Calculated properties

compound  symmetry  system  functional  remark  result  measured
Rh-Co compound RhCo3  P-6m2  -  PBEsol  -  net magnetic moment 1.38 μB/atom  -
Ti-Nb-Mo-Cu compound TiNbMoCu  Pmmm  +1% biaxial strain parallel to (001)  vdW-DF2  -  volume 16.9 Å³/atom  -
6H-ZnS  P63mc  -  r2SCAN  -  volume 19.6 Å³/atom  ZnS (8-layer polytype, P63mc): volume 19.71 Å³/atom (diffraction)
Y2NiZn  P21/m  -  mBEEF  doubtful: it includes the strain energy of another functional's geometry  formation energy -0.40 eV/atom  -